Simulation summary

r2SCAN run on Na2Li2B2O5 (Cmcm) finished: volume = 9.9 Å³ per atom; vs experiment: volume 10.07 Å³/atom (296 K, diffraction)
r2SCAN+rVV10 run on TiSnO3 (P21/m) finished: volume = 14.0 Å³ per atom